r²SCAN+rVV10 run on MgNaH3 in P63/mmc finished: atomic volume = 12.4 Å³ per atom [observed: MgNaH3 (Pnma): volume = 11.38 Å³/atom (diffraction)]
r2SCAN run on Sr15LaCr15PaO64 in P-4 finished: atomic volume = 14.0 Å³ per atom
HSE06 run on Al7Ga8YAs16 in I-42m finished: atomic volume = 23.6 Å³ per atom
r²SCANh run on WTi5Zr3AlO20 in P-1 finished: atomic volume = 10.4 Å³ per atom
PBEsol run on KSbS2 in C2/c finished: atomic volume = 28.7 Å³ per atom
r2SCAN run on BaAc2O4 in Cmcm finished: atomic volume = 20.0 Å³ per atom
r2SCAN run on HgSrS2 in Pnnm finished: atomic volume = 28.2 Å³ per atom
HSE06 run on SnNiCu2 in F-43m finished: atomic volume = 13.7 Å³ per atom [observed: SnNiCu2 (Fm-3m): volume = 13.26 Å³/atom (diffraction)]
r2SCAN run on NbO2 in P21/c finished: atomic volume = 11.7 Å³ per atom [observed: NbO2 (I41/a): volume = 11.72 Å³/atom (diffraction)]
r2SCAN run on ZrNiAu2 in Pmmn finished: atomic volume = 16.4 Å³ per atom
r²SCAN+rVV10 run on CsSbS2 in C2/c finished: atomic volume = 35.5 Å³ per atom [observed: CsSbS2 (P21/c): volume = 32.64 Å³/atom (diffraction)]
r2SCAN run on BaSnF6 in R-3 finished: atomic volume = 14.6 Å³ per atom
r2SCAN run on Ta4Zr2S in P4/nmm finished: atomic volume = 19.0 Å³ per atom
r2SCAN run on KLaO2 in R-3m finished: atomic volume = 18.6 Å³ per atom [observed: volume = 18.49 Å³/atom (diffraction)]
r2SCAN run on In8Ag2As7Te3 in Cm finished: atomic volume = 29.9 Å³ per atom
HSE06 run on IrSnMg2SbO8 in C2 finished: atomic volume = 11.8 Å³ per atom
r2SCAN run on Ba3O(O2)2 in I4mm finished: atomic volume = 18.3 Å³ per atom
r²SCAN+rVV10 run on Bi11GdGe12Te36 in C2 finished: atomic volume = 34.1 Å³ per atom
HSE06 run on Li2GaBS4 in I-4 finished: atomic volume = 17.4 Å³ per atom
r²SCAN+rVV10 run on rocksalt LiBr finished: atomic volume = 20.1 Å³ per atom [observed: volume = 20.81 Å³/atom (diffraction)]
r²SCAN+rVV10 run on ordered Cd0.5Zn0.5S in Pmc21 finished: atomic volume = 22.0 Å³ per atom
r2SCAN run on ordered Ta7Te3.5Se9.5 in R3 finished: atomic volume = 23.2 Å³ per atom
r2SCAN run on VGe2 in I4/mmm finished: atomic volume = 14.5 Å³ per atom
r2SCAN run on La23Ti in P63/mcm finished: atomic volume = 36.8 Å³ per atom
r²SCAN+rVV10 run on V2Ni2AgNaO8 in P-1 finished: atomic volume = 13.1 Å³ per atom
r2SCAN run on Ti26Ta3Nb3N32 in R32 finished: atomic volume = 9.7 Å³ per atom
r2SCAN run on GaCoMn2 in P4/nmm finished: atomic volume = 12.9 Å³ per atom
r2SCAN run on PtFeP6 in C2/m finished: atomic volume = 15.4 Å³ per atom
r2SCAN run on TaSn2Ba3KO10 in P4/nmm finished: atomic volume = 14.8 Å³ per atom
r²SCANh run on BiSb31O48 in P1 finished: atomic volume = 17.1 Å³ per atom
r2SCAN run on Pt3YLi2 in P6/mmm finished: atomic volume = 16.1 Å³ per atom
r²SCAN+U run on NiTa2O6 in P42/mnm finished: atomic volume = 11.3 Å³ per atom [observed: volume = 11.33 Å³/atom (diffraction)]